{"formula": "Li2KBO3", "sg": "Pnma, orthorhombic", "xc": "r²SCAN+rVV10", "bulk elastic modulus [GPa]": 54}
{"formula": "Li2CuW2O8", "sg": "P-1", "xc": "r²SCAN+U", "calculated min. direct gap [eV]": 2.38, "calculated band gap in the presence of spin-orbit coupling [eV]": 2.28}
{"formula": "Rb2TeSe4", "sg": "C2/m, monoclinic", "xc": "r²SCAN+rVV10", "r2SCAN-BTE phonon thermal conductivity at 300 K, maximised over all directions [W/mK]": 1.41}
{"formula": "Sn2OF5", "sg": "C2/m, monoclinic", "xc": "r²SCAN+rVV10", "D_calc [g cm⁻³]": 5.16, "energy relative to competing phases [meV/atom]": -13, "atomisation energy per atom [eV per atom]": 4.31}
{"formula": "Hf2AsO2", "sg": "I4/mmm, tetragonal", "xc": "r²SCAN", "mean atomic volume [Å³ per atom]": 14.2}
{"formula": "Al3Sc2Tm3O12 garnet", "xc": "r²SCAN", "r2SCAN-BTE phonon thermal conductivity at 300 K, maximised over all directions [W/mK]": 4.35}
{"formula": "La4Pb2O", "sg": "I4/mmm", "xc": "r²SCAN", "mean atomic volume [Å³ per atom]": 30.5}
{"formula": "Ba3Zn3TeO14P2", "sg": "P321, trigonal", "xc": "Boltzmann equation in r²SCAN", "relative coherence contribution to the lattice thermal conductivity at 300 K (BTE, r2SCAN) [%]": 22.36, "max/min LTC anisotropy at 300 K (DFT-r2SCAN + BTE)": 1.71, "lowest directional κL at 300 K (r2SCAN) [W/mK]": 1.25, "mean ratio of phonon line width to phonon frequency at 300 K (DFT-BTE, r2SCAN) [%]": 4.52, "κl,avg (300 K, phonon BTE, r2SCAN) [W/mK]": 1.54}
{"formula": "ZnCdTeSe", "sg": "R3m, rhombohedral", "xc": "r²SCAN", "magnetization M [μB per atom]": 0.00}
{"formula": "Sn4Ga2Mn6Th", "sg": "P6/mmm, hexagonal", "xc": "r²SCAN", "heat of formation [eV per atom]": -0.21}
{"formula": "wolframite-type WZnO4", "lab value": "bulk modulus 145 GPa (wolframite)", "xc": "r²SCAN", "bulk elastic modulus [GPa]": 161}
{"formula": "α-AlCaF5", "case": "(10-2) surface", "xc": "r²SCAN+rVV10", "surface energy [J/m2]": 0.68}
{"formula": "Sr5Ge2N6", "sg": "C2/c, monoclinic", "case": "(11-2) surface", "xc": "r²SCAN", "ionization potential (IP) [eV]": 2.95}
{"formula": "tetragonal Mo5Si3", "sg": "I4/mcm", "lab value": "shear modulus 126 GPa (single crystal, average of single-crystal elastic constants), Young's modulus 323 GPa (single crystal, average of single-crystal elastic constants)", "xc": "r²SCAN", "G-modulus [GPa]": 132, "Young's modulus [GPa]": 337}
{"formula": "LaNa3O3", "sg": "Pm-3m, cubic", "case": "(110) surface", "xc": "r²SCAN", "surface energy [J/m2]": 0.74}
{"formula": "Ga3Te", "sg": "R-3m", "case": "wavelength: 633, thickness: 10", "xc": "PBEsol", "spectrally averaged (400–700 nm) volume-normalised absorption of a small nanosphere in water [μm² per μm³]": 7.5, "spectrally averaged (700–1350 nm) volume-normalised absorption of a small nanosphere in water [μm² per μm³]": 1.9, "mean imaginary relative permittivity ε″ due to interband transitions in the 800–2500 nm range": 64.0}